Ga_In in wurtzite InAs (1 in 18) was studied in r2SCAN, where its substitution energy equals 0.01 eV.

Within vdW-DF-cx, Pb_Li in MnLiBO3 in P-6, hexagonal (1 in 6) (remark: not the ground state) is found to have a net spin moment of the cell of 29 μB and a largest spin moment on one atom of 4.413 μB.

Within PET-MAD-S 1.6 (machine-learned potential), the (10-11) surface of Mo2Al in P-3m1 (6.6 Å film) is found to have a surface energy of 2.89 J/m².

In experiments on PtHfSi (Pnma), the volume is 15.91 Å³/atom (diffraction). PtHfSi in Pnma, orthorhombic was studied in LDA, where its volume equals 15.5 Å³ per atom.

Within PBEsol, the (110) surface of CsBaIrH6 in F-43m (5.8 Å film) is found to have a surface energy of 0.18 J/m².

Within r2SCAN, neutral Ge_i in skutterudite Pt4LaGe12 (34-atom cell, from the pure elements) is found to have a defect formation energy of 1.29 eV.

Within evGW0@r2SCAN, HgCu2SiS4 in I-42m, tetragonal is found to have a theoretical band gap of 1.12 eV.

Within PBEsol, N substituting for P (site 2 of 2) in Hg2Ge2P3As in C2 (1 in 12) is found to have a substitution energy of 1.28 eV.